Computed values

HSE06 run on orthorhombic Br₃CsPb, uniaxial strain ε = -0.8% along [001] finished: calculated direct gap E_g,dir = 3.860 eV
HISS run on half-Heusler GeIrTa, under biaxial strain of +2% in the (110) plane, other dimensions fixed finished: calculated direct gap E_g,dir = 2.735 eV
HSE06 run on CsRb2At3 in P-3m1, +1% biaxial strain in the (0001) plane, other dimensions held finished: calculated direct gap E_g,dir = 3.894 eV
DD-r2SCANH run on orthorhombic LaO₃Y in Pnma, no. 62, +1.2% isotropic strain within the (001) plane finished: calculated direct gap E_g,dir = 7.345 eV
LDA run on AgGaS₂ in Cc, no. 9, lattice fixed to that of AuGaS₂ finished: calculated direct gap E_g,dir = 1.041 eV; vs measured: unstrained AgGaS2 (I-42d): band gap = 2.62 eV (298 K)
r2SCAN+D3(BJ)-ATM run on BaBi₂Mg₂O₈ in R3̄, no. 148 finished: calculated direct gap E_g,dir = 1.306 eV
HSE06 run on monoclinic Cu₂GeS₃, +0.5% isotropic strain within the (010) plane finished: calculated direct gap E_g,dir = 1.316 eV, energy difference ΔE with respect to the unstrained lattice = 0.420 meV/atom, direction-averaged in-plane stress σ_ip (positive for tension) = 0.723 GPa; vs measured: unstrained Cu2GeS3 (Cc): band gap = 1.65 eV (powder, 295 K, quantum-efficiency edge)
MN12-SX run on beta-CN₂Sr finished: calculated direct gap E_g,dir = 4.399 eV
RS-DDH run on O₈PbS₂Sr in P3̄m1, no. 164, lattice fixed to that of SrCaS₂O₈ finished: calculated direct gap E_g,dir = 7.409 eV
LDA run on ScAlN2 in R3m, +3% uniaxial strain along [0001], other dimensions held finished: calculated direct gap E_g,dir = 3.041 eV
DD-RSH-CAM run on Al₂AsIn₂P₃ in R3m, no. 160 finished: calculated direct gap E_g,dir = 1.774 eV
HSE06 run on CdCu₂O₄Si in C2/m, no. 12 finished: calculated direct gap E_g,dir = 2.726 eV, hole effective mass (harmonic mean over directions) = 1.646 m₀, G_VRH = 51.17 GPa, Young's modulus (Voigt–Reuss–Hill average) = 137.7 GPa, Poisson's ratio (Voigt–Reuss–Hill average) = 0.346, polycrystalline longitudinal sound velocity = 6.064 km/s
r2SCAN run on BrCd₂Cl₅Cs₂ in Cm, no. 8 finished: calculated direct gap E_g,dir = 3.672 eV
LDA run on AuO₂Sc in P6₃/mmc, no. 194, -0.5% isotropic strain within the (0001) plane finished: calculated direct gap E_g,dir = 1.845 eV
evGW@r2SCAN run on ScInN2 in R3m finished: calculated direct gap E_g,dir = 2.391 eV
M08-HX run on MgLiVO4 in Cmcm, at 10 GPa finished: calculated direct gap E_g,dir = 8.924 eV; vs measured: MgLiVO4 (Cmcm) at ambient pressure: band gap = 3.43 eV (powder, UV-Vis diffuse reflectance)
r2SCAN+D3(BJ) run on Al₂Br₆Ra in R3, no. 146 finished: calculated direct gap E_g,dir = 3.968 eV
r2SCAN0 run on ordered Mg₀.₅Zn₀.₅O in P3m1, no. 156 finished: calculated direct gap E_g,dir = 4.355 eV; vs measured: Mg0.5Zn0.5O (alloy, P63mc): band gap = 4.5 eV (film)
r2SCAN run on AlAsBa₂O₆ in Fm3̄m, no. 225 finished: calculated direct gap E_g,dir = 1.197 eV
GFN1-xTB (tight binding) run on MoS₃SeW in P3m1, no. 156, uniaxial strain ε = +1.2% along [0001] (remark: doubtful: it relaxed to a cell whose proportions differ from the given one's by over 8%) finished: calculated direct gap E_g,dir = 0.762 eV
v2-sregTM run on Br₄I₂K₂Te in C2/m, no. 12 finished: calculated direct gap E_g,dir = 2.200 eV
HSE06 run on CdMgZnSSe2 in Cc finished: calculated direct gap E_g,dir = 2.682 eV
r2SCAN run on Cd₅MgS₆ in Cm, no. 8, -3.6% isotropic strain within the (010) plane finished: calculated direct gap E_g,dir = 1.808 eV
evGW0@r2SCAN run on ordered MgSe₀.₂₅Te₀.₇₅ in R3m, no. 160, -0.8% isotropic strain within the (0001) plane finished: calculated direct gap E_g,dir = 3.619 eV
HSE06 run on BiInO₆Sr₂ in C2/m, no. 12 finished: calculated direct gap E_g,dir = 1.978 eV
HSE06 run on GeSe in Cmc2₁, no. 36, lattice fixed to that of SiSe finished: calculated direct gap E_g,dir = 1.468 eV; vs measured: unstrained GeSe (Pnma): smallest direct gap = 1.15 eV (single crystal, room-temperature absorption)
BEEF-vdW run on ordered ZrS₀.₅Se₁.₅ in P3̄m1, no. 164 finished: calculated direct gap E_g,dir = 0.589 eV
PBEsol run on Rb2AuBi in Cmcm, on the lattice of Rb2AgBi finished: calculated direct gap E_g,dir = 0.936 eV
vdW-DF2 run on As₄OsSi₄ in P1, no. 1, lattice fixed to that of OsSi₄P₄ finished: calculated direct gap E_g,dir = 1.623 eV
rVV10 run on Al₄BrClI₂Se₄ in P1, no. 1, lattice fixed to that of Al₄Te₄BrClI₂ finished: calculated direct gap E_g,dir = 1.712 eV
B3LYP run on cuprite Cu₂O, uniaxial strain ε = +3% along [110] finished: calculated direct gap E_g,dir = 2.474 eV; vs measured: unstrained Cu2O (Pn-3m): band gap = 2.17 eV
LDA run on cubic CsK₂Sb finished: calculated direct gap E_g,dir = 1.281 eV; vs measured: band gap = 1.0 eV